{"compound": "RuGe2", "space_group": "C2/m, no. 12", "system": "under uniaxial strain of -1% in the [100] direction", "method": "r²SCAN", "theoretical bandgap [eV]": 0.00}
{"compound": "TiNiPtAl", "space_group": "F-43m, no. 216", "method": "PBEsol", "bulk modulus B [GPa]": 193}
{"compound": "rock-salt lithium chloride", "lab value": "band gap 9.4 eV", "method": "PBE0", "theoretical minimum direct band gap [eV]": 8.715}
{"compound": "Ga2Al2PSb3", "space_group": "R3m, no. 160", "method": "PBEsol", "V/N [Å³/atom]": 26.7}
{"compound": "hcp indium", "space_group": "P6_3/mmc, no. 194", "method": "PBEsol", "remark": "doubtful", "average Fermi velocity [10⁵ m/s]": 13.35}
{"compound": "KZrF5", "space_group": "Immm", "system": "-1% biaxial strain in the (001) plane", "lab value": "unstrained KZrF5 (P-1): volume 13.64 Å³/atom (293 K, diffraction)", "method": "SG4", "V/N [Å³/atom]": 20.3}
{"compound": "ordered Mg0.5Zn0.5O", "space_group": "Cmmm, no. 65", "system": "-0.75% (001) biaxial strain", "method": "r²SCAN", "total energy per atom referenced to zero strain [meV atom⁻¹]": 0.597, "mean biaxial stress (tension positive) [GPa]": -1.030}
{"compound": "B2 PdCu", "lab value": "volume 13.34 Å³/atom (diffraction)", "method": "PET-OMat-S (machine-learned potential)", "V/N [Å³/atom]": 13.6}
{"compound": "SnPb3O6", "space_group": "R3, no. 146", "method": "r²SCAN", "static εr": 11.0}
{"compound": "Ba4Zn", "space_group": "I4/m, no. 87", "method": "PBEsol", "bulk modulus B [GPa]": 12}
{"compound": "ordered AlAs0.25Sb0.75", "space_group": "R3m, no. 160", "method": "LDA", "theoretical bandgap [eV]": 0.34}
{"compound": "MgScTiCSn", "space_group": "Pmmm, no. 47", "method": "LDA", "density of states within about 0.2 eV of the Fermi energy [states/eV per atom]": 0.570}
{"compound": "ordered In2Se2.5S0.5", "space_group": "Cm, no. 8", "method": "r2SCANh", "theoretical minimum direct band gap [eV]": 1.528}
{"compound": "RbZnInBr6", "space_group": "P312, no. 149", "method": "vdW-DF3-opt2", "V/N [Å³/atom]": 33.8}
{"compound": "CuCd2GaS4", "space_group": "I-4, no. 82", "method": "PBEsol", "min. optical phonon freq. at Γ (imag. as negative) [cm-1]": 60.41}
{"compound": "strontium chromate (SrCrO4)", "space_group": "I4_1/amd, no. 141", "lab value": "SrCrO4 (P21/c): refractive index 2.01", "method": "PBEsol", "static refractive index n(0) averaged over directions": 1.843, "linear birefringence (e-ray index minus o-ray index)": 0.126}